Simulation summary

Experiment gives unstrained La4O7Pd (C2/m) a volume of 15.51 Å³/atom (diffraction). Within MACE-MPA-0+D3(BJ) (machine-learned potential), La4O7Pd (No. 12) (-3% uniaxial strain parallel to [100]) is found to have a volume of 15 Å³ per atom. In experiments on C6H18B3Cl6N3Si3 (R3c), a = 17.138, c = 12.587 Å (diffraction). Within r2SCAN+D3(BJ), C6H18B3Cl6N3Si3 (No. 161) is found to have a lattice constant a of 16.80 Å, a lattice constant c of 12.19 Å, a density of 1.545 g/cm³ and a mean distance to the nearest neighbour of 1.314 Å. Within HSE06, MoP2 (No. 36) (-1.5% uniaxial strain parallel to [100]) is found to have a volume of 14 Å³ per atom. Ag4Cu4Rh (No. 139) was studied in PBEsol, where its density of states within about 0.2 eV of the Fermi level equals 0.391 states/eV per atom. Within N12, SSeSn4Te2 (No. 65) (at 2 gigapascals) is found to have a volume of 28 Å³ per atom. Within r²SCAN, AuIn2Ni2 (No. 156) is found to have a density of states within about 0.2 eV of the Fermi level of 0.502 states/eV per atom. In the lab, BrKO3 (trigonal, R3m) shows a formation enthalpy of -358 kJ/mol. Within SevenNet-0 (machine-learned potential), BrKO3 (No. 11) is found to have an energy of formation of -0.7 eV per atom. Within MS2, ordered PbS0.2Te0.8 (No. 166) is found to have a computed band gap of 0.6 eV. Within PBEsol, Mn8FeCoZn2 (I4/mmm) (remark: not the ground state; doubtful) is found to have a computed band gap of 0.0 eV. Pd3V (No. 194) was studied in r²SCAN, where its density equals 10.58 g/cm³, its mean distance to the nearest neighbour equals 2.711 Å, its lattice constant a equals 5.475 Å, its lattice constant c equals 4.478 Å and its mean distance from the Pd site to its 12 nearest neighbours equals 2.741 Å. Within PBEsol, NbAg2 (Immm) is found to have a density of states within about 0.2 eV of the Fermi level of 0.488 states/eV per atom, a mean Fermi velocity of 3.902 10⁵ m/s, a shear modulus (Hill average) of 36.02 GPa, a Young's modulus (Hill average) of 100.4 GPa, a Poisson's ratio (Hill average) of 0.394 and a longitudinal speed of sound in a polycrystal of 4.485 km/s. CdO2Se2Sr2Zn (No. 156) (lattice parameters set to Sr2CdZnO2S2 values) was studied in r²SCAN, where its hole mass (harmonic mean over directions) equals 0.491 m_e, its shear modulus (Hill average) equals 29.42 GPa, its Young's modulus (Hill average) equals 78.91 GPa, its elastic constant C11 equals 128.7 GPa and its elastic constant C12 equals 73.08 GPa. Within r²SCAN, AuCaGeNaS4 (No. 5) (-1.5% equibiaxial strain in (010)) is found to have a volume of 23 Å³ per atom. Co5Ni4 (No. 139) (applied [001]–[110] shear of +2.25%) was studied in r²SCAN, where its net moment equals 1.3 μB per atom. BiIn4 (No. 12) was studied in TM, where its computed band gap equals 0.0 eV. Within SCAN+rVV10, Ge2Li (No. 166) (+1% uniaxial strain parallel to [0001]) is found to have a density of states within about 0.2 eV of the Fermi level of 0.339 states/eV per atom and a mean Fermi velocity of 7.014 10⁵ m/s.